Calculated properties

Calculations on TiIF3 (P4/nmm, #129) with r2SCAN+D4 yield an average volume per atom of 19.0 Å³ per atom.

With HSE06, we obtain for Ag7ZrF15 (Cm, #8) an average volume per atom of 15.5 Å³ per atom.

Calculations on Rb2La4O7 (R3m, #160) with r²SCAN yield an average volume per atom of 18.9 Å³ per atom.

With r2SCAN+rVV10, we obtain for HgPt(CN)2 (Amm2, #38) an average volume per atom of 21.5 Å³ per atom.

Calculations on KLiHfF6 (P4/nmm, #129) with r²SCAN yield an average volume per atom of 14.9 Å³ per atom.

Calculations on Mg2Rh10H3 (P-3m1) with r²SCAN yield an average volume per atom of 11.7 Å³ per atom.

Calculations on LuOF (P4/nmm, #129) with r²SCAN yield an average volume per atom of 12.6 Å³ per atom.

Calculations on Cs2AuBi (P-3m1) with r2SCAN+rVV10 yield an average volume per atom of 47.0 Å³ per atom.

With GGA-PBE, we obtain for ullmannite-type BiIrS an average volume per atom of 20.0 Å³ per atom.

Calculations on LaZnGa (Pnma) with LDA yield an average volume per atom of 20.8 Å³ per atom.

With r2SCAN+U+rVV10, we obtain for 4H-BaMnO3 an average volume per atom of 12.6 Å³ per atom. Experiment gives BaMnO3 (R-3m) a volume of 12.93 Å³/atom (diffraction).

With r2SCANh, we obtain for Ra2ZrTiO6 (Pmm2, #25) an average volume per atom of 14.4 Å³ per atom.

With GGA-PBE, we obtain for KSrCoH6 (F-43m, #216) an average volume per atom of 13.6 Å³ per atom.

With r²SCAN, we obtain for HfNbNi6 (P-6m2) an average volume per atom of 12.3 Å³ per atom.

With r2SCAN+U, we obtain for Zn2MnO3 (Cm, #8) an average volume per atom of 12.3 Å³ per atom.

Calculations on RuAs (Pnma) with GGA-PBE yield an average volume per atom of 15.5 Å³ per atom.

Calculations on Ta3Co2SiC (Fd-3m, #227) with r²SCAN yield an average volume per atom of 12.8 Å³ per atom.

Calculations on La3Ti2N6 (I4/mmm, #139) with r²SCAN yield an average volume per atom of 14.6 Å³ per atom.

Calculations on ThN2 (I4/mmm, #139) with r²SCAN yield an average volume per atom of 13.2 Å³ per atom.

Calculations on Cs2TeI6 (Fm-3m) with optB86b-vdW yield an average volume per atom of 44.1 Å³ per atom.

With GGA-PBE, we obtain for Si(CN2)2 (P-4n2) an average volume per atom of 20.3 Å³ per atom.

Calculations on LuInSe2 (R-3m, #166) with HSE06 yield an average volume per atom of 27.8 Å³ per atom.

With r²SCAN, we obtain for BaAuAs (P63/mmc) an average volume per atom of 27.6 Å³ per atom.

Calculations on GeNb2O6 (C2/c) with r²SCAN yield an average volume per atom of 12.7 Å³ per atom.

With r²SCAN, we obtain for Ta3Mo2C4 (P-3m1) (no spin) an average volume per atom of 11.6 Å³ per atom.

Calculations on C5H4OS2Br2 (C2/c, #15) with r2SCAN+D4 yield an average volume per atom of 15.0 Å³ per atom. Experimentally, it has a volume of 15.00 Å³/atom (100 K, diffraction).

With r2SCAN+rVV10, we obtain for PdSnS2 (C2/c, #15) an average volume per atom of 23.2 Å³ per atom.

With r2SCAN+rVV10, we obtain for In2Te3 (P21, #4) an average volume per atom of 41.1 Å³ per atom. As measured, In2Te3 (F-43m) has a volume of 35.18 Å³/atom (diffraction).

With r²SCAN, we obtain for LaPtBN (P4/nmm) an average volume per atom of 14.5 Å³ per atom.

With GGA-PBE, we obtain for LaHfSbO6 (P312, #149) an average volume per atom of 14.8 Å³ per atom.

Calculations on RbSiF5 (Pna21) with r²SCAN yield an average volume per atom of 14.9 Å³ per atom.

With r²SCAN, we obtain for Sr3AsN (Pnma, #62) an average volume per atom of 26.4 Å³ per atom.